Compound; Symmetry; System; Method; net magnetization [μB per atom]; experimental value
TaFeO2S2; P2/m; -; LDA+U; 0.00; -
CuCrO2 (copper(I) chromite); C2/m; biaxial ε_∥ = +1%, (001) plane; PW91; 0.00; -
CoNi2Cu2; R3m; -0.5% biaxial strain in the (0001) plane; PBE; 0.51; -
Mn6Li2NaO12; P-3; -; PBE+U; 1.00; -
cubic potassium manganese trifluoride; -; biaxial ε_∥ = +2%, (001) plane; PBEsol; 0.00; -
PtVSe4; C2/m; -; PBE+D3(BJ); 0.20; -
CuSn2GeO4; Cm; -; rev-vdW-DF2; 0.05; -
CoTeO2F2; C2/c; -; PBE+U; 0.00; -
VCoSr2O6; Cm; -; r²SCAN; 0.40; -
Ni3Sb; Fm-3m; on the lattice of Ni3Al; PBEsol; 0.00; -
GeCrTe3; -; nanosheet, +3.6% in-plane biaxial strain; LDA; 0.60; -
TiPbLiH6; F-43m; -; PBE; 0.06; -
Mn6AlGaC2; Fm-3m; -; PBE; 0.78; -
CrKSe2; R-3m; biaxial ε_∥ = +1.5%, (0001) plane; PW91; 0.75; unstrained CrKSe2 (R-3m): saturation moment per atom 0.6825 μB (in a saturating field, 2 K, vibrating-sample magnetometry)
CrLiOF3; P21; -; r²SCAN; 0.33; -
pyrite cobalt disulphide; -; -; HSE06; 0.33; saturation moment per atom 0.3 μB (cubic pyrite)
FeTe (iron monotelluride); Cmme; biaxial ε_∥ = -2.4%, (001) plane; LDA; 0.00; -
ilmenite-type MnSnO3; R-3; -3% biaxial strain in the (0001) plane; mBJ; 0.00; -
FeCr3O6; R3; biaxial ε_∥ = -3%, (0001) plane; PBE; 0.20; -
FeSbO4 (iron(III) antimonate); F222; biaxial ε_∥ = +2.4%, (100) plane; r2SCAN+rVV10; 0.00; -
CsCl-type CoSi; Pm-3m; +3.6% biaxial strain in the (111) plane, other dimensions held; PBE; 0.34; -
In9Ni2Pt11; C2/m; -; PBE; 0.00; -
Heusler SnMnNi2; -; -; r²SCAN; 1.11; saturation moment per atom 0.995 μB (L2_1 Heusler)
Heusler Pd2MnSb; -; -; PBEsol; 1.06; net moment 1.1 μB/atom